Computed values

| formula | symmetry | case | method | calculated band gap [eV] | measured |
|---|---|---|---|---|---|
| rhombohedral W3Ta5C8 | No. 166 | - | DFT (PBEsol) | 0.00 | - |
| orthorhombic AlGa2As3 | No. 44 | under biaxial strain of +1.5% in the (001) plane | HSE06@PBE | 1.38 | - |
| orthorhombic SnTiBa2O6 | No. 38 | [001] axis strained uniaxially by -2% | GLLB-SC | 4.38 | - |
| MoSe2 | - | sheet, on the lattice of MoS2 | RPBE | 1.39 | - |
| orthorhombic tridymite (silica) | No. 20 | under biaxial strain of -2% in the (001) plane | HSE06 hybrid DFT | 7.35 | unstrained SiO2 (phase not stated): band gap = 8.95 eV |
| tetragonal Ti2CaPbO6 | No. 121 | - | PBE+U | 2.26 | - |
| monoclinic Pd7Se2 | No. 14 | - | WC | 0.00 | - |
| ZrGeSi2O8 | P3 | at 8 GPa | HSE06@PBE | 6.57 | - |
| rock salt lithium fluoride | - | - | GW (G₀W₀@PBE) | 13.25 | band gap = 13.6 eV (direct, at zone centre) |
| monoclinic CrNaP2S7 | No. 5 | under biaxial strain of +1.2% in the (001) plane | PBE0 | 3.52 | - |
| monoclinic Ta2ScLuSe8 | No. 8 | (010) biaxial strain, ε∥ = +3%, ε⊥ = 0 | DFT (PBE) | 0.88 | - |
| tetragonal ordered CdSe0.2Te0.8 | No. 82 | [110] axis strained uniaxially by +1.5% | HSE06@PBE | 1.38 | unstrained CdSe0.2Te0.8 (alloy, F-43m): band gap = 1.43 eV (photoluminescence) |
| rhombohedral VCrO3 | No. 161 | (0001) biaxial strain, ε∥ = +1%, ε⊥ = 0 | DFT (PBEsol) | 0.00 | - |
| InAlP2 | P-4m2 | +1.6% biaxial strain in the (001) plane | GW (G₀W₀@PBE) | 2.20 | Al0.5In0.5P (alloy, F-43m): smallest direct gap = 2.61 eV (film, 6e+17 carriers per cm³, p-type cladding layer in laser structure, photoreflectance) |
| cubic ordered In0.75Sc0.25N | No. 215 | constrained to the Y3ScN4 lattice | DFT (PBEsol) | 0.66 | - |
| rhombohedral ordered Ge1.5Si1.5N4 | No. 146 | under biaxial strain of -1.6% in the (10-10) plane | PBE0@PBE | 5.47 | - |
| rhombohedral VTi3C2N2 | No. 160 | under biaxial strain of -3% in the (0001) plane | DFT (PBE) | 0.00 | - |
| trigonal WTaSSe3 | No. 156 | (0001) biaxial strain, ε∥ = +1.5%, ε⊥ = 0 | DFT (PBE) | 0.00 | - |
| Ga2AlSb3 | P3m1 | - | PBE+SOC | 0.00 | - |
| trigonal Sn3SSe4Te | No. 156 | - | r2SCAN meta-GGA | 0.00 | - |
| TiO2 | Fd-3m | +2.4% biaxial strain in the (001) plane | PBE+U | 3.39 | unstrained TiO2 (anatase, I41/amd): band gap = 3.2 eV (bulk value) |
| cubic lithium chloride | No. 225 | constrained to the LiBr lattice | PBE0@PBE | 7.54 | unstrained LiCl (Fm-3m): band gap = 9.5 eV (approximate, exciton absorption not clearly separated, optical absorption) |
| SrPbTi2O6 | P4/mmm | - | SCAN | 2.32 | Pb0.5Sr0.5TiO3 (alloy): optical gap = 3.55 eV (film) |
| tetragonal ordered Hf0.5Zr0.5SiO4 | No. 119 | - | DFT (PBE) | 4.69 | - |
| orthorhombic NbTaO5 | No. 25 | - | HSE06 hybrid DFT | 3.28 | - |
| trigonal ordered CdSe0.5Te0.5 | No. 156 | - | HSE06@PBE | 0.83 | - |
| monoclinic GeSc2Se2Te2 | No. 5 | ordered, space group Imm2 | DFT (PBEsol) | 0.21 | - |
| tetragonal titanium orthosilicate | No. 82 | constrained to the GeSiO4 lattice | DFT (PBEsol) | 4.45 | - |
| chalcopyrite silver indium selenide | - | - | DFT (PBE) | 0.00 | band gap = 1.24 eV (chalcopyrite, 300 K) |
| Mo2ReS5Se | P3m1 | - | PBE+D3(BJ) | 0.00 | - |
| tetragonal Sn2PbBaSe6 | No. 123 | - | LAK | 0.00 | - |
| trigonal ordered Al0.5Ga0.5N | No. 156 | - | HSE06@PBE | 4.22 | - |